Computed values

DFT (r2SCAN) predicts that Sn4AlPd2 (R-3m, rhombohedral) has a shear modulus of 28.3 GPa, a tensile modulus of 76.5 GPa, a Poisson's ratio of 0.35, a crystal density of 7.72 g/cm3, an inverse volume compressibility of 85.4 GPa and a universal elastic anisotropy index of 0.61.
DFT (r2SCAN) gives LaBO3 (P-1) a density-of-states mass of conduction electrons of 13 mₑ, a NC (300 K) of 1.2e+21 cm^-3, a splitting between the lowest and second-lowest conduction bands of 0.00 eV, an effective hole mass of 2.9 mₑ, a density of states effective mass of holes of 6.2 mₑ and an effective density of states in the valence band at 300 K of 3.8e+20 cm^-3.
r2SCAN+rVV10 gives C4H9Cl3Sn (P21/m) a volume per atom of 13 Å³/atom. In the lab, it shows a volume of 13.46 Å³/atom (203 K, diffraction).
r2SCAN+rVV10 predicts that Ra2HgO2Br2 (C2/m) has a valence-band separation Ev1 − Ev2 of 0.00 eV.
hybrid DFT (HSE06) predicts that RbKAl2Cl8 (R-3) has a calculated minimum vertical gap between the valence and conduction bands of 6.93 eV and a bandgap calculated with spin–orbit coupling (SOC) of 6.91 eV.
DFT (r2SCAN) gives BiGaPd6 (P4/mmm, tetragonal) an unscreened free-electron (Drude) plasma energy of 2.12 eV, a minimum unscreened plasma energy over polarizations of 2.04 eV, a localized surface plasmon resonance quality factor −ε1/ε2 at 633 nm of 0.12, a solar absorptance of an opaque sample of 36 %, a daylight transmission at 10 nm thickness of 12 % and an energy width ΔE of the hyperbolic window of 0.00 eV.
r2SCAN+U gives Ni3Fe2TiP6O24 (R3, rhombohedral) a formation energy of -2.1 eV per atom.
r2SCAN+rVV10 gives C13H14O7 (C2/c, monoclinic) an electron band mass of 5.40 mₑ.